First-principles data

1. BiGaO3 (#7): r²SCAN formation energy per atom -1.7 eV atom⁻¹
2. PbSn2SeS2 (#139): r2SCAN+rVV10 min. optical phonon freq. (Γ point) -90 cm⁻¹, maximum phonon frequency ω_max at the Gamma point (no NAC) 191 cm⁻¹
3. InGeP (#44): r²SCAN formation energy per atom -0.1 eV atom⁻¹
4. TlLaO2 (#166): r²SCAN ρ 8.08 g/cm³, decomposition energy ΔEd (compound minus competing phases) 112 meV per atom, E_coh 5.36 eV atom⁻¹
5. PdP4S5 (#11): r2SCAN+rVV10 (remark: without LO-TO splitting) highest phonon wavenumber at q = 0 (without LO–TO splitting) 489 cm⁻¹
6. ScZr (#123): PBEsol volume 22 Å3/atom
7. TbOs2SiC (#63): PET-OMat, quasi-harmonic to first order, on a structure that the potential relaxed and DFT didn't MLIP-predicted c-axis CTE at 300 K 10.3 ppm/K
8. Zr2RuCu (#225): r²SCAN net magnetization 0.0 μB per atom
9. norsethite barium magnesium carbonate (#166): r²SCAN volume 12 Å3/atom; vs lab value: volume 12.21 Å³/atom (diffraction)
10. LuMgIn2 (#123): r²SCAN ρ 7.76 g/cm³, decomposition energy ΔEd (compound minus competing phases) -42 meV per atom, E_coh 3.14 eV atom⁻¹, N(EF) 0.28 per eV per atom
11. scandium chromate (#198): r²SCAN formation energy per atom -2.4 eV atom⁻¹
12. α-PbAlO(BO3): r²SCAN computed energy gap 3.4 eV